Benchmark for Zr3V2Ga4 (Pnma)

Volume. In the lab it is 17.62 Å³/atom (diffraction). Calculations give 17.49 Å³/atom with DFT (r2SCAN).